First-principles data

DFT-r2SCAN run on Pd7AgSe2 (space group I4/mmm) finished: volume-normalised absorption cross-section of a small spherical particle in water over 400–700 nm = 18 μm²/μm³, volume-normalised absorption cross-section of a small spherical particle in water over 700–1350 nm = 5.5 μm²/μm³
DFT-r2SCAN run on Hf2PtCu (space group P21/m) finished: elastic stiffness C46 = 3.2 GPa
DFT-r2SCAN run on tetragonal Ca2RhPd (space group P4/mmm) finished: main component Vzz of the EFG tensor at Ca = 0.80 ×10²¹ V/m², ηQ(Ca) = 0.19, size of the Ca NMR quadrupolar coupling CQ = 0.793 MHz, highest nuclear quadrupole resonance frequency of calcium = 0.169 MHz, main component Vzz of the EFG tensor at Rh = -0.90 ×10²¹ V/m², ηQ(Rh) = 0.00
r2SCAN+rVV10 run on La2GaP (space group Cmcm) finished: calculated bandgap = 0.0 eV
r2SCAN+rVV10 run on rhombohedral KTlGa2Br8 (space group R-3) finished: hull distance = 17 meV per atom, cohesive energy of the solid = 2.92 eV atom⁻¹, ρ = 4.26 g/cm3, DFT+SOC formation energy = -1.137 eV atom⁻¹
DFT-r2SCAN run on gamma2′-AuCd finished: atomic volume = 19 A^3/atom; vs experiment: volume = 18.27 Å³/atom (diffraction)
r2SCAN+U run on trigonal RbSrNpCl6 (space group P-31c) finished: hull distance = 60 meV per atom, ρ = 3.14 g/cm3
DFT-r2SCAN run on monoclinic Ba2NiH4 (space group C2/c) finished: hull distance = 39 meV per atom, cohesive energy of the solid = 3.09 eV atom⁻¹, ρ = 4.52 g/cm3
r2SCAN+rVV10 run on hexagonal Ba3SnN (space group P6_3/mmc) finished: wavelength of the reflectance dip = 500 nm, reflectance at the local minimum of the reflection spectrum = 28 %
DFT-r2SCAN run on Ag2Au6Sn (space group C2/m) finished: Re(ε) at 633 nm = -16, ε″(633 nm) = 11
DFT-r2SCAN run on tetragonal BaCdAsF (space group P4/nmm) finished: mh (∥ ab) = 0.37 m0
DFT-r2SCAN run on trigonal BaYPt2Ga2 (space group P-3m1) finished: main component Vzz of the EFG tensor at Ba = -14.7 ×10²¹ V/m², ηQ(Ba) = 0.00, size of the Ba NMR quadrupolar coupling CQ = 83.6 MHz, highest nuclear quadrupole resonance frequency of barium = 41.8 MHz, main component Vzz of the EFG tensor at Y = -1.07 ×10²¹ V/m², ηQ(Y) = 0.00
r2SCAN+rVV10 run on trigonal NaTl2AlBr6 (space group P-3m1) finished: mh (∥ ab) = 1.4 m0, c-axis hole mass mh,c = 7.8 m0
r2SCAN+rVV10 run on monoclinic BaGa4Se7 (space group Pc) finished: band-gap shift per unit pressure = 41.9 meV/GPa, calculated dE_g/d ln V = -1.48 eV, calculated logarithmic volume derivative of the minimum direct bandgap = -1.48 eV, bulk modulus under hydrostatic loading = 35.3 GPa
DFT-HSE06 run on monoclinic CoFeP4O12 (space group C2/c) finished: calculated smallest direct band-gap energy Eg,dir = 3.46 eV
DFT-r2SCAN run on tetragonal ErSb2O4Cl (space group P4/mmm) finished: shortest Sb–O bond length = 2.15 angstrom, shortest Er–O bond length = 2.33 angstrom, shortest Sb–Cl bond length = 3.30 angstrom